DFT (r2SCAN) gives Br<sub>3</sub>IV<sub>2</sub> (space group No. 7) a cell volume per atom of 26.6 A^3/atom.
DFT (r2SCAN) gives AuInTi (space group No. 216) a cell volume per atom of 20.7 A^3/atom.
r2SCAN+U predicts that Dy<sub>2</sub>KNiO<sub>5</sub> (space group No. 71) has a cell volume per atom of 13.1 A^3/atom.
DFT (PBE) predicts that Ni<sub>5</sub>Sc<sub>4</sub>Sn<sub>4</sub> (space group No. 215) has a cell volume per atom of 18.3 A^3/atom.
DFT (PBE) gives NiTbH₃ (space group Cmcm) a cell volume per atom of 9.5 A^3/atom.
DFT (PBE) gives Ga<sub>6</sub>Nb<sub>6</sub>Ni<sub>7</sub> (space group No. 115) a cell volume per atom of 15.4 A^3/atom.
r2SCAN+rVV10 predicts that CaLi<sub>3</sub>MnN<sub>3</sub> (space group No. 148) has a cell volume per atom of 10.7 A^3/atom.
DFT (r2SCAN) gives Li<sub>4</sub>Pb<sub>2</sub>Sm (space group No. 74) a cell volume per atom of 22.6 A^3/atom.
r2SCAN+rVV10 predicts that CrCsS<sub>4</sub>Sn (space group No. 6) has a cell volume per atom of 26.7 A^3/atom.
DFT (r2SCAN) gives LaMn<sub>2</sub>O<sub>6</sub>Ra (space group No. 123) a cell volume per atom of 12.2 A^3/atom.
DFT (r2SCAN) predicts that sodium zinc orthosilicate (Na<sub>2</sub>ZnSiO<sub>4</sub>) (space group No. 7) has a cell volume per atom of 12.5 A^3/atom. As measured, it has a volume of 12.51 Å³/atom (diffraction).
DFT (r2SCAN) predicts that B<sub>3</sub>Na<sub>3</sub>O<sub>16</sub>Si<sub>5</sub> (space group No. 4) has a cell volume per atom of 11.3 A^3/atom.